Computed values

InAlK2O4 in P2/m, no. 10 by r2SCAN (remark: doubtful) => directionally averaged hole effective mass (harmonic mean) 1.486 mₑ
Hg2ZnPbS4 in I-42m, no. 121 by PET-MAD-S 1.6 (machine-learned potential) => average volume per atom 25.9 Å^3/atom
2H-SiC in P6_3mc, no. 186 by PBEsol => frequency of the lowest Γ-point optical mode (negative values denote imaginary frequencies) 253.3 cm-1, mean high-frequency relative permittivity 7.144, directionally averaged long-wavelength refractive index 2.673, birefringence Δn (n_e − n_o) 0.070; vs lab value: electronic permittivity = 6.84 (2H, along c), refractive index = 2.6686 (2H, at 500 nm); SiC (6-layer polytype, P63mc): size of the birefringence = 0.043 (at 589 nm, Thibault's sodium-light value)
CdNaPO4 in I-4, no. 82 by r2SCAN (remark: without LO-TO splitting) => top zone-centre optical mode 1017 cm-1
MgPb4Se2Te3 in R3m, no. 160 by r2SCAN => frequency of the lowest Γ-point optical mode (negative values denote imaginary frequencies) 29.83 cm-1
WCu2MgO6 in R3, no. 146 by LDA+SOC => net spin moment 0.18 Bohr magnetons per atom
CuAgHgSnSe2Te2 in C2, -0.8% biaxial strain in the (010) plane by r2SCAN => average volume per atom 29.0 Å^3/atom
ScLiCl4 in P2/m, no. 10 by HSE06+D3 => calculated E_g^dir 4.596 eV
TiZnO3 in P-1, no. 2, biaxially strained by -1% in the (001) plane by LDA => calculated band gap 3.06 eV; vs lab value: unstrained TiZnO3 (R-3): band gap = 3.1 eV
ZnBa2 in C2/m, no. 12 by HISS => average volume per atom 44.8 Å^3/atom
Ga2AuZr in P4/mmm, no. 123 by PBEsol => frequency of the lowest Γ-point optical mode (negative values denote imaginary frequencies) 67.57 cm-1, ρ_ph(300 K) in the ab plane 19.19 micro-ohm cm, phonon resistivity ρ_ph parallel to c at room temperature 14.92 micro-ohm cm, electron-phonon coupling constant λ 0.345, electron mean free path at room temperature 9.144 nm
Zn2Nb in P6/mmm, no. 191 by MACE-MPA-0 (machine-learned potential) => average volume per atom 15.3 Å^3/atom; vs lab value: Zn2Nb (P63/mmc): volume = 15.02 Å³/atom (diffraction)